Hg6SSe2Te3 (P3m1) | PET-OMat-S (machine-learned potential) | single-crystal elastic constant C44 11.56 GPa
TiSn4S10 (titanium tin sulfide) (P-3m1, trigonal) | MACE-MPA-0+D3(BJ) (machine-learned potential) | single-crystal elastic constant C44 13.22 GPa | Poisson's ratio (Voigt–Reuss–Hill average) 0.254
fcc Ir | DFT-PBE | single-crystal elastic constant C44 257.4 GPa; vs experiment: C44 = 270 GPa (0 K)
ordered MnSi0.25Ge0.75 (R3, rhombohedral) | PET-OMat-S (machine-learned potential) | single-crystal elastic constant C44 82.65 GPa
Cu2Co3Ni3 (P4mm) | EAM (force field) | single-crystal elastic constant C44 108.9 GPa | Poisson's ratio (Voigt–Reuss–Hill average) 0.312 | longitudinal wave speed c_L in a polycrystal 5.453 km s⁻¹ | isotropic aggregate V_S 2.851 km s⁻¹ | Debye temperature from elastic wave velocities 424.3 K
BaCoPtAs2 (barium cobalt platinum arsenide) (I-4m2, tetragonal) | MACE-MPA-0 (machine-learned potential) (remark: not the ground state) | single-crystal elastic constant C44 27.84 GPa
rock-salt LaSe (Fm-3m, cubic) | DFT-PBE | single-crystal elastic constant C44 16.15 GPa | Poisson's ratio (Voigt–Reuss–Hill average) 0.302 | longitudinal wave speed c_L in a polycrystal 4.186 km s⁻¹ | isotropic aggregate V_S 2.231 km s⁻¹ | Debye temperature from elastic wave velocities 243.0 K; vs experiment: Debye temperature = 231 K (calorimetric, low-temperature specific heat)
Al3BiAsSb (P3m1) | DFT (LDA) | single-crystal elastic constant C44 28.50 GPa | Poisson's ratio (Voigt–Reuss–Hill average) 0.263 | longitudinal wave speed c_L in a polycrystal 4.469 km s⁻¹ | isotropic aggregate V_S 2.534 km s⁻¹ | Debye temperature from elastic wave velocities 279.4 K